DFT results

Q: What does optPBE-vdW give for a neutral Vac_{Se} center (site 2 of 2) in PbCd2Se3 [#15] (supercell size: 36 atoms)?
A: The theoretical largest energy gap near the Fermi level is 0.223 eV and the theoretical E_gap (HOMO-LUMO) is 0.000 eV.

Task: estimate the N12 result for GaAl3N4 [R3m].
Answer: theoretical largest energy gap near the Fermi level 2.888 eV and theoretical E_gap (HOMO-LUMO) 2.888 eV
Measurements on Al0.75Ga0.25N (alloy, wurtzite, P63mc) find a band gap of 5.25 eV (film, 300 K, deep-UV photoluminescence).

Task: estimate the DFT-HSE06 result for a B_{Ge} center in melilite-type Ba2MgGe2O7 (1/4 substitution).
Answer: theoretical largest energy gap near the Fermi level 2.882 eV, theoretical E_gap (HOMO-LUMO) 2.159 eV, net spin magnetisation per cell 1 μ_B and highest spin magnetic moment among all atomic sites 0.637 μ_B

Q: What does optB88-vdW give for a S_{Sb} center in CaZnSbH [#160] (1/8 substitution)?
A: The theoretical largest energy gap near the Fermi level is 0.232 eV and the theoretical E_gap (HOMO-LUMO) is 0.000 eV.

Q: What does BLYP give for a neutral Vac_{H} center in KPO2H2 [#15] (supercell size: 24 atoms) (remark: doubtful)?
A: The theoretical largest energy gap near the Fermi level is 2.204 eV.

Q: What does r2SCANh give for Ca substituting for Ba in Ba2InTaO6 [Fm-3m] (25% Ca)?
A: The theoretical largest energy gap near the Fermi level is 5.605 eV and the theoretical E_gap (HOMO-LUMO) is 5.605 eV.

Task: estimate the DFT-HSE06 result for C substituting for Si in hexagonal WSi2 [P6222] (1 in 18).
Answer: theoretical largest energy gap near the Fermi level 0.244 eV and theoretical E_gap (HOMO-LUMO) 0.244 eV
Experimentally, WSi2 (hexagonal, P6222) has a band gap of 0.4 eV (film, from temperature dependence of resistivity, resistivity versus temperature).

Q: What does TM give for a neutral Cu interstitial in Zn7Se6Te [Imm2] (28-atom cell)?
A: The theoretical largest energy gap near the Fermi level is 0.915 eV and the theoretical E_gap (HOMO-LUMO) is 0.000 eV.